First-principles data

| formula | symmetry | case | theory | remark | highest optical phonon frequency at Γ [1/cm] | experiment |
|---|---|---|---|---|---|---|
| rhombohedral Ni1 Ru1 Si4 | R$\bar{3}$m | - | PET-OMat-S (machine-learned potential) | without LO-TO splitting | 344 | - |
| monoclinic Cl6 Cu1 Li5 | C2/m | - | PET-MAD-S 1.6 (machine-learned potential) | without LO-TO splitting | 386 | - |
| Cl3 Y1 | - | atomically thin sheet | GGA-PBEsol | without LO-TO splitting | 310 | - |
| rhombohedral C7 Hf6 Ti1 | R$\bar{3}$m | - | SevenNet-0 (machine-learned potential) | without LO-TO splitting | 675 | - |
| hexagonal In1 O3 Sc1 | P6$_{3}$/mmc | - | GGA-PBEsol | without LO-TO splitting | 634 | - |
| Bi2 Se1 Te2 | - | atomically thin sheet | PBE+D3 | without LO-TO splitting | 155 | - |
| monoclinic C1 N3 Ti4 | C2/m | - | GFN1-xTB (tight binding) | without LO-TO splitting | 538 | - |
| cubic SrTiO$_{3}$ | Pm$\bar{3}$m | ε = +2% along [001], all other strain components zero | GGA-PBE | without LO-TO splitting | 500 | unstrained SrTiO3 (cubic perovskite, Pm-3m): highest zone-centre phonon 546.1 cm⁻¹ (single crystal, 300 K, FTIR reflectivity) |
| L12 LiAl$_{3}$ | - | ε = +1.5% along [111], all other strain components zero | CHGNet 0.3.0 (machine-learned potential) | without LO-TO splitting | 330 | - |
| double perovskite Sr$_{2}$MgWO$_{6}$ | I4/m | -1% (001) biaxial strain | GGA-PBE | without LO-TO splitting | 820 | unstrained Sr2MgWO6 (I4/m): highest zone-centre phonon 857 cm⁻¹ (powder, Raman) |
| Cu3S2Se | P3m1 | - | PET-MAD-S 1.6 (machine-learned potential) | without LO-TO splitting | 329 | - |
| trigonal C3 Si2 Ta1 | P3m1 | - | PET-OMat-S (machine-learned potential) | without LO-TO splitting | 831 | - |